Simulation summary

Task: estimate the GGA-PBEsol result for FeCoB2 [P21/m] (+2.4% biaxial strain in the (010) plane) (remark: doubtful: the average over energy may be far from the value at the Fermi level itself, and can even change the other way).
Answer: density of states within about 0.2 eV of the Fermi level 0.508 states/eV per atom

Q: What does HSE06@PBE give for beta-Si$_{3}$N$_{4}$ [P6$_{3}$/m]?
A: The calculated band gap is 5.8 eV.
As measured, Si3N4 (amorphous) has a band gap of 5.0 eV (approximate value).

Q: What does GGA-PBEsol give for TaCo [Pm$\bar{3}$m] (remark: not the ground state)?
A: The density is 14.32 g/cm³, the mean distance to the nearest neighbour is 2.624 Å, the lattice constant a is 3.030 Å and the mean distance from the Ta site to its 8 nearest neighbours is 2.624 Å.

Q: What does r²SCAN give for GaAlAs$_{2}$ [P1] (P1 order)?
A: The volume is 23 Å³/atom.

Q: What does PET-OMAD-S (machine-learned potential) give for HfZr2NbN4 [Cmmm] (+1.5% biaxial strain in the (001) plane)?
A: The energy relative to the unstrained cell is 7.488 meV/atom and the mean in-plane stress, positive in tension is 6.825 GPa.

Q: What does r²SCAN give for Pb$_{3}$Zr$_{2}$TiO$_{9}$ [Pm]?
A: The formation energy is -2.7 eV/atom.

Q: What does r²SCAN give for Cd$_{3}$Se$_{2}$Te [P$\bar{3}$m1]?
A: The density of states within about 0.2 eV of the Fermi level is 0.164 states/eV per atom.

Q: What does PET-OMat-S (machine-learned potential) give for Ni3B [Pnma]?
A: The volume is 9 Å³/atom.
Experimentally, Ni3B (Pnma) has a volume of 9.48 Å³/atom (293 K, diffraction).

Q: What does GGA-PBE give for Pb$_{3}$ZrTi$_{2}$O$_{9}$ [Cmm2] (remark: doubtful)?
A: The lattice constant c is 4.615 Å.

Q: What does DFT-LDA give for a freestanding sheet of SnSeTe?
A: The density of states within about 0.2 eV of the Fermi level is 0.672 states/eV per atom.

Q: What does GGA-PBE give for SnSiSe4 [C2] (-4.5% biaxial strain in the (010) plane, other dimensions held)?
A: The calculated band gap is 0.8 eV.

Q: What does DFT-LDA give for AlB5N6 [Amm2] (remark: doubtful: it includes the strain energy of another functional's geometry)?
A: The formation energy is -1.3 eV/atom.